DFT results

Compound & Symmetry & System & Method & Remark & Result & experiment \\
\hline
Hf3VMoC5 & Cm & - & PET-OMat-S (machine-learned potential) & - & shear modulus (Hill average) 167.5 GPa; Young's modulus (Hill average) 411.7 GPa; Poisson's ratio (Hill average) 0.229; longitudinal speed of sound in a polycrystal 6.628 km/s; transverse speed of sound in a polycrystal 3.931 km/s; elastic Debye temperature 576.4 K & - \\
VB3 & R-3m & - & PET-OMat-S (machine-learned potential) & - & energy of formation -0.5 eV per atom & - \\
Pb4SSeTe2 & Imm2 & - & r²SCAN & - & volume 32 Å³ per atom & - \\
Au8Ge & I4/mmm & - & PBEsol & - & energy of formation 0.0 eV per atom & - \\
Ti6NiAl & Pm-3 & +1% biaxial strain in the (001) plane & PBEsol & - & density of states within about 0.2 eV of the Fermi level 1.372 states/eV per atom; energy relative to the unstrained cell 2.023 meV/atom; mean in-plane stress, positive in tension 2.114 GPa & - \\
Sn2GeSi5 & P1 & - & MS1 & - & mean electron mass 0.19 electron masses & - \\
orthorhombic FeS2 & - & +2.4% uniaxial strain along [010] & TPSS & - & hole mass (harmonic mean over directions) 0.940 m_e; energy relative to the unstrained cell 8.825 meV/atom; uniaxial stress, positive in tension 8.536 GPa & - \\
Hf2MgSi2 & Immm & - & SCAN+rVV10 & - & density of states within about 0.2 eV of the Fermi level 0.291 states/eV per atom & - \\
Rb3KCu2As2 & Pm & - & HSE06 & - & calculated smallest direct gap 1.698 eV & - \\
Zn2CrAl3O8 & R-3m & - & PBEsol & doubtful & hole mass (harmonic mean over directions) 4.552 m_e & - \\
Mg3Y2Lu2Co2 & Pm & - & HSE06 & - & density of states within about 0.4 eV of the Fermi level 0.579 states/eV per atom & - \\
InTi3Bi5 & P6/mmm & - & PBEsol & doubtful & density of states within about 0.2 eV of the Fermi level 0.771 states/eV per atom & - \\
CsTlCd2Sb2 & P-3m1 & on the lattice of CsTlZn2Sb2 & PBEsol & - & calculated band gap 0.0 eV & - \\
Mn4S3Se & P3m1 & - & PBEsol & - & energy of formation -0.3 eV per atom & - \\
wurtzite CdO & - & started as wurtzite & r²SCAN & - & volume 16 Å³ per atom & CdO (Fm-3m): volume = 12.94 Å³/atom (diffraction) \\
HfSnPtS6 & P3m1 & - & SCAN+rVV10 & doubtful: it includes the strain energy of another functional's geometry & energy of formation -1.0 eV per atom & - \\